Computed values

| Formula | Space group | System | Functional | Remark | Result | experiment |
|---|---|---|---|---|---|---|
| YTaC2 | R-3m | - | r²SCAN+SOC | - | volume per atom 13.1 Å3/atom | - |
| CuS2 | Pnnm | - | DFT-r2SCAN | - | electron-phonon coupling constant λ 0.420; conduction-electron mean free path at 300 K 6.053 nm | CuS2 (Pa-3): electron–phonon coupling constant 0.47 (by McMillan's formula, from Tc and the Debye temperature) |
| WRh2Ni | I4/mmm | - | PET-OMat-S (machine-learned potential) | - | lowest ω_opt(Γ) (< 0 if imaginary) 137.7 1/cm | - |
| Lu2Ni2GeSi | P-6m2 | - | SG4 | - | calculated band gap Eg 0.00 eV | - |
| B2 RuAl | - | +4.5% shear strain between [001] and [110] | HSEsol | without LO-TO splitting | maximum zone-center phonon frequency (no LO-TO splitting) 359 1/cm | - |
| BaMgS2 | Cmcm | - | DFT-PBEsol | - | lowest ω_opt(Γ) (< 0 if imaginary) -48.54 1/cm; direction-averaged optical dielectric constant 4.957; long-wavelength index of refraction (isotropic average) 2.226 | - |
| Ti3Cu4 | I4/mmm | - | rev-vdW-DF2 | - | magnetization M 0.05 μB per atom | - |
| Pt3Ge2 | P-3m1 | - | DFT-PBEsol | doubtful: the cells may differ in a second way, such as a distortion that only some of them made, so their differences needn't come from the stated change | average DOS within approximately ±0.2 eV of the Fermi level 0.403 states/eV per atom; unscreened plasma energy averaged over polarisation directions 7.313 eV; in-plane Drude plasma frequency 7.860 eV; Drude plasma energy ħω_p along the c axis 6.074 eV; orientationally averaged ρλ figure of merit 8.753 10⁻¹⁶ Ω m²; (ρλ)_ab 7.624 10⁻¹⁶ Ω m² | - |
| Sc2InGa3N6 | P-3m1 | - | DFT-PBEsol | - | stiffness matrix element C13 101.0 GPa; stiffness matrix element C33 423.9 GPa; stiffness matrix element C44 92.24 GPa; polycrystalline Poisson's ratio ν (Hill average) 0.287; polycrystalline longitudinal elastic wave velocity vl 7.338 km/s; speed of sound (shear waves, polycrystal) 4.009 km/s | - |
| GaAlBP3 | P3m1 | - | DFT-PBEsol | doubtful | direction-averaged optical dielectric constant 9.978; orientation-averaged phonon thermal conductivity at 300 K 27.65 W m⁻¹ K⁻¹; κL perpendicular to c at 300 K 30.32 W m⁻¹ K⁻¹; lattice thermal conductivity κL along c at 300 K 22.32 W m⁻¹ K⁻¹; mean κ_lat of the monoisotopic crystal at T = 300 K 28.45 W m⁻¹ K⁻¹; long-wavelength index of refraction (isotropic average) 3.159 | - |
| CsFeF6 | R-3m | on the lattice of CsOsF6 | DFT-PBEsol | - | magnetization M 0.38 μB per atom | - |
| In3BP4 | P-4m2 | - | DFT-PBEsol | without LO-TO splitting | maximum zone-center phonon frequency (no LO-TO splitting) 586 1/cm | - |
| K2Li2ThO4 | C2/m | -2.25% biaxial strain in the (001) plane, other dimensions held | PET-MAD-S 1.6 (machine-learned potential) | - | ΔE vs. the undeformed cell 7.117 meV atom⁻¹; half-trace of the in-plane stress tensor (compression negative) -3.373 GPa | - |
| IrCu2Al | F-43m | - | DFT-r2SCAN | - | volume per atom 12.8 Å3/atom | - |
| Al4N2PSb | Pm | - | DFT-PBEsol | doubtful | ρ(300 K) 92.8 μΩ-cm | - |
| TeCl3 | Cm | - | rVV10 | - | volume per atom 29.4 Å3/atom | - |
| Bi3AlS6 | R3m | - | TASK | - | mh* (harmonic average over directions) 0.668 m0 | - |
| SrAlPt2Sn | I-4m2 | - | PET-MAD-S 1.6 (machine-learned potential) | - | stiffness matrix element C44 37.62 GPa; polycrystalline Poisson's ratio ν (Hill average) 0.357; polycrystalline longitudinal elastic wave velocity vl 3.797 km/s; speed of sound (shear waves, polycrystal) 1.793 km/s; θD from the mean sound velocity 215.8 K | - |
| GaAlB2Sb4 | Pmm2 | - | DFT (LDA) | without LO-TO splitting | maximum zone-center phonon frequency (no LO-TO splitting) 529 1/cm | - |
| RbNa2P | Fm-3m | - | DFT-r2SCAN | - | calculated band gap Eg 1.57 eV | - |
| CaZnGa2 | R-3m | - | DFT-HSE06 | - | E_f -0.31 eV/atom | - |
| SrCaSn2O6 | Imm2 | - | DFT (LDA) | - | calculated band gap Eg 2.11 eV | - |
| Hg3Cd2Se5 | R3m | - | Stillinger-Weber (force field) | - | lowest ω_opt(Γ) (< 0 if imaginary) 29.51 1/cm | - |
| BaHSI | P63mc | - | DFT-r2SCAN | - | lowest ω_opt(Γ) (< 0 if imaginary) 31.38 1/cm; direction-averaged optical dielectric constant 3.248; long-wavelength index of refraction (isotropic average) 1.802; birefringence (ne − no) -0.042 | - |